Simulation summary

GeVCSn (R3m), at 8 GPa; LDA; calculated electronic band gap 0.00 eV
GeSi2N4 (Pm); HSE06@PBE; calculated electronic band gap 5.24 eV
MgCdZnO3 (Cm), +3% biaxial strain in the (001) plane, other dimensions held; LDA; calculated electronic band gap 0.57 eV
GeZr2TiO8 (I-4), on the lattice of HfZr2TiO8; r2SCAN; calculated electronic band gap 3.45 eV
ZrMoTe4 (Pmn21); r2SCAN+rVV10; calculated electronic band gap 0.00 eV
CdCl2-type NiCl2 (R-3m), +1% biaxial strain in the (0001) plane; LDA (VWN); calculated electronic band gap 0.59 eV; vs experiment: unstrained NiCl2 (R-3m): band gap = 4.7 eV (single crystal, 100 K, photoconductivity)
InAgTe2 (P-421m), +4.5% biaxial strain in the (100) plane; revTPSS; calculated electronic band gap 0.00 eV; vs experiment: unstrained InAgTe2 (I-42d): band gap = 1.03 eV
ZrTiO4 (P2/c); AM05; calculated electronic band gap 2.76 eV; vs experiment: ZrTiO4 (alloy, Pbcn): band gap = 3.65 eV (diffuse reflectance at room temperature)